DFT results

[PET-OMAD-S (machine-learned potential)] GaCdPdBa (R3m), -1% strain applied along the [0001] axis: average volume per atom = 25.5 Å3/atom
[PET-OMAD-S (machine-learned potential)] Nb3Te (Pm-3n): average volume per atom = 17.9 Å3/atom
[r²SCAN] Sn8TiHf3 (P422): average volume per atom = 25.2 Å3/atom
[GGA-PBEsol] α-LiAlO2 (R-3m): average volume per atom = 8.0 Å3/atom; vs experiment: LiAlO2 (P41212): volume 10.43 Å³/atom (345 K, diffraction)
[GGA-PBEsol] V3AgCu (I4mm): average volume per atom = 13.4 Å3/atom
[r²SCAN+rVV10] Cu2Pd3 (R-3m), external pressure of 8 GPa: average volume per atom = 13.0 Å3/atom
[optB88-vdW] zinc-blende BiGa: average volume per atom = 34.1 Å3/atom
[TM] VZr2B4 (Immm), biaxial ε∥ = +2.4%, (001) plane: average volume per atom = 11.2 Å3/atom
[r²SCAN] HgBeS2 (I-42d): average volume per atom = 19.3 Å3/atom
[HSE06] ZnHgS2 (R3m): average volume per atom = 22.8 Å3/atom
[HSE06] L12 Pt3Zr, biaxial ε∥ = -0.75%, (001) plane: average volume per atom = 16.0 Å3/atom; vs experiment: unstrained Pt3Zr (Pm-3m): volume 15.88 Å³/atom (diffraction)
[GGA-PBEsol] InBNP (P3m1): average volume per atom = 13.7 Å3/atom
[optB88-vdW] HfGaAl2 (P4/mmm): average volume per atom = 17.2 Å3/atom
[r²SCAN] WGe2 (P6222): average volume per atom = 15.1 Å3/atom
[TM] SnAuSb2 (Cmmm), external pressure of 2 GPa: average volume per atom = 24.3 Å3/atom
[r²SCAN] Mg2Zn3STe4 (R3m): average volume per atom = 28.7 Å3/atom